DD-r2SCANH predicts that MgBeZn₂O₄ (magnesium beryllium zinc oxide) [I-42m, tetragonal] has a calculated largest Eg near the Fermi energy of 5.148 eV and a calculated highest occupied to lowest unoccupied eigenvalue gap of 5.148 eV.
HSE06 predicts that Se replacing Ge in LiNbO3-type zinc metagermanate [R3c, rhombohedral] (substituted fraction x = 1/8) has a calculated largest Eg near the Fermi energy of 3.212 eV and a calculated highest occupied to lowest unoccupied eigenvalue gap of 3.212 eV.
HSE06 predicts that AgTlSnF₆ (silver thallium tin fluoride) [P312, trigonal] has a calculated largest Eg near the Fermi energy of 4.543 eV and a calculated highest occupied to lowest unoccupied eigenvalue gap of 4.543 eV.
DD-RSH-CAM predicts that LaCrP2O8 [P-3] has a calculated largest Eg near the Fermi energy of 8.516 eV, a calculated highest occupied to lowest unoccupied eigenvalue gap of 8.516 eV and a largest atomic spin magnetic moment of 2.654 Bohr magnetons.
mBJ gives Hf replacing Sb (site 2 of 2) in GeSb₂Te₄ (GST-124) [R3m, rhombohedral] (substituted fraction x = 1/8) a calculated largest Eg near the Fermi energy of 0.413 eV and a calculated highest occupied to lowest unoccupied eigenvalue gap of 0.000 eV.
HSE12 predicts that Be replacing Zn in ZnSnPAs [I2₁2₁2₁, orthorhombic] (substituted fraction x = 1/8) has a calculated largest Eg near the Fermi energy of 1.535 eV and a calculated highest occupied to lowest unoccupied eigenvalue gap of 1.535 eV.
HSE06 predicts that Ga₅AlAs₄Sb₂ [P3m1, trigonal] has a calculated largest Eg near the Fermi energy of 0.379 eV and a calculated highest occupied to lowest unoccupied eigenvalue gap of 0.379 eV.
DD-r2SCANH predicts that chalcopyrite silver selenogallate has a calculated largest Eg near the Fermi energy of 1.550 eV and a calculated highest occupied to lowest unoccupied eigenvalue gap of 1.550 eV. Experiment gives AgGaSe2 (I-42d) a band gap of 1.83 eV (direct).
DSH gives a neutral Cs vacancy defect in CsTlBr₂ (cesium thallium bromide) [R-3m, rhombohedral] (28-site supercell) (remark: doubtful: the k-mesh, or the interpolation on it, may be too coarse) a calculated largest Eg near the Fermi energy of 4.166 eV.
HSE06 gives UBi2O6 [P-3m1] a calculated largest Eg near the Fermi energy of 2.919 eV and a calculated highest occupied to lowest unoccupied eigenvalue gap of 2.919 eV.
DD-r2SCANH predicts that As replacing O (site 3 of 4) in mullite-type Bi₂Al₄O₉ (substituted fraction x = 1/18) has a calculated largest Eg near the Fermi energy of 2.457 eV, a calculated highest occupied to lowest unoccupied eigenvalue gap of 2.457 eV, a M_tot per cell of 1 Bohr magnetons and a largest atomic spin magnetic moment of 0.446 Bohr magnetons.
HSE06 gives Rh replacing Si (site 2 of 3) in BaSi₂ (barium silicide) [Pnma, orthorhombic] (substituted fraction x = 1/16) a calculated largest Eg near the Fermi energy of 0.434 eV and a calculated highest occupied to lowest unoccupied eigenvalue gap of 0.000 eV. In experiments on undoped BaSi2 (Pnma), the band gap is 1.24 eV (diffuse reflectance).
GW (G0W0 from r2SCAN) predicts that Cs substituting for Rb in RbKS [Pnma] (1 in 8) has a calculated largest Eg near the Fermi energy of 3.984 eV and a calculated highest occupied to lowest unoccupied eigenvalue gap of 3.984 eV.
MN12-SX predicts that ordered In₀.₁₂₅Ga₀.₆₂₅Al₀.₂₅As [R3m, rhombohedral] has a calculated largest Eg near the Fermi energy of 0.881 eV and a calculated highest occupied to lowest unoccupied eigenvalue gap of 0.881 eV.
r2SCAN gives As replacing Se in kesterite-type Ag₂ZnGeSe₄ (substituted fraction x = 1/16) (remark: doubtful) a calculated largest Eg near the Fermi energy of 0.362 eV.
HSE06 gives a neutral Sc vacancy in ScInGaN3 [C2/m] (24-atom cell) a calculated largest Eg near the Fermi energy of 1.172 eV, a calculated highest occupied to lowest unoccupied eigenvalue gap of 0.000 eV, a M_tot per cell of 3 Bohr magnetons and a largest atomic spin magnetic moment of 0.635 Bohr magnetons.
PBEsol predicts that Ga replacing Zn (site 3 of 6) in ordered Mg₀.₂₅Zn₀.₇₅S₀.₆₂₅Se₀.₃₇₅ [P3m1, trigonal] (substituted fraction x = 1/18) (remark: doubtful: the moment doesn't fit the electron count, so bands are partly filled on this k-mesh) has a calculated largest Eg near the Fermi energy of 1.132 eV and a calculated highest occupied to lowest unoccupied eigenvalue gap of 0.000 eV.
DD-r2SCANH predicts that a neutral Br vacancy (6-fold site) in Rb2GeClBr3 [Immm] (35-atom cell) (remark: doubtful: a hybrid seldom loses a moment, so this one has probably kept a false state from its start) has a calculated largest Eg near the Fermi energy of 1.476 eV, a calculated highest occupied to lowest unoccupied eigenvalue gap of 0.000 eV, a M_tot per cell of 0.000 Bohr magnetons and a largest atomic spin magnetic moment of 0.000 Bohr magnetons.
HSE06 gives Rh replacing vanadium (site 2 of 3) in Ba₂V₃O₉ (barium vanadium oxide) [P2₁, monoclinic] (substituted fraction x = 1/6) a calculated largest Eg near the Fermi energy of 2.599 eV, a calculated highest occupied to lowest unoccupied eigenvalue gap of 2.599 eV, a M_tot per cell of 2 Bohr magnetons and a largest atomic spin magnetic moment of 0.771 Bohr magnetons.
r2SCAN gives a neutral Al-on-As antisite defect in zinc-blende aluminium arsenide [F-43m, cubic] (32-site supercell) a calculated largest Eg near the Fermi energy of 0.663 eV and a calculated highest occupied to lowest unoccupied eigenvalue gap of 0.000 eV. In the lab, undoped AlAs (F-43m) shows a band gap of 2.16 eV (approximate).
r2SCAN gives Cd replacing Al (4-fold site) in MgInAlO₄ (magnesium indium aluminum oxide) [Cm, monoclinic] (substituted fraction x = 1/4) a calculated largest Eg near the Fermi energy of 2.861 eV and a calculated highest occupied to lowest unoccupied eigenvalue gap of 0.000 eV.
HSE06 gives a neutral Cd vacancy in CdHg2ZnTe4 [P1] (32-atom cell) a calculated largest Eg near the Fermi energy of 0.835 eV and a calculated highest occupied to lowest unoccupied eigenvalue gap of 0.000 eV.
HISS predicts that Ac₂FeN₃ (actinium iron nitride) [Immm, orthorhombic] has a calculated largest Eg near the Fermi energy of 0.862 eV, a calculated highest occupied to lowest unoccupied eigenvalue gap of 0.862 eV and a largest atomic spin magnetic moment of 2.806 Bohr magnetons.
HSE06 gives P substituting for Ge in pyrite-type GeN2 [Pa-3] (1 in 8) a calculated largest Eg near the Fermi energy of 2.311 eV and a calculated highest occupied to lowest unoccupied eigenvalue gap of 0.000 eV.
vdW-DF2 gives InNbO₄ (indium orthoniobate) [P2/c, monoclinic] a calculated largest Eg near the Fermi energy of 3.151 eV and a calculated highest occupied to lowest unoccupied eigenvalue gap of 3.151 eV.
HSE06+D3(BJ) predicts that a neutral Pt vacancy defect (next to 3 S and 3 Se) in SnPt₃S₄Se₄ [Cm, monoclinic] (36-site supercell) (remark: doubtful: the cell, or its vacuum, may be too small for this result) has a calculated largest Eg near the Fermi energy of 0.576 eV and a calculated highest occupied to lowest unoccupied eigenvalue gap of 0.576 eV.
r2SCAN gives FeAlF₆ (iron aluminum fluoride) [P-31c, trigonal] a calculated largest Eg near the Fermi energy of 3.073 eV and a calculated highest occupied to lowest unoccupied eigenvalue gap of 3.073 eV.
r2SCAN predicts that N substituting for O in Mg2SiO4 [I-42d] (1 in 24) (remark: doubtful) has a calculated largest Eg near the Fermi energy of 2.413 eV. When undoped Mg2SiO4 (forsterite, Pnma) is measured, the band gap is 8.7 eV (300 K, normal-incidence specular reflectance).
r2SCAN predicts that Te replacing Cl (site 1 of 3) in CsAlCl₄ (caesium tetrachloroaluminate) [Pnma, orthorhombic] (substituted fraction x = 1/32) has a calculated largest Eg near the Fermi energy of 3.398 eV and a calculated highest occupied to lowest unoccupied eigenvalue gap of 0.789 eV.
r2SCAN+D3(BJ) predicts that Bi replacing Ge in BeAg₂GeS₄ [I-4, tetragonal] (substituted fraction x = 1/4) has a calculated largest Eg near the Fermi energy of 1.182 eV and a calculated highest occupied to lowest unoccupied eigenvalue gap of 0.176 eV.
HSE06 gives As replacing Si in Ba₃SiI₂ [Fddd, orthorhombic] (substituted fraction x = 1/4) a calculated largest Eg near the Fermi energy of 0.568 eV and a calculated highest occupied to lowest unoccupied eigenvalue gap of 0.000 eV.
DD-r2SCANH predicts that P replacing S (next to 2 Ac, 3 Na and 1 Y) in Na₂AcYS₄ (sodium actinium yttrium sulfide) [P2/m, monoclinic] (substituted fraction x = 1/16) (remark: doubtful) has a calculated largest Eg near the Fermi energy of 1.795 eV.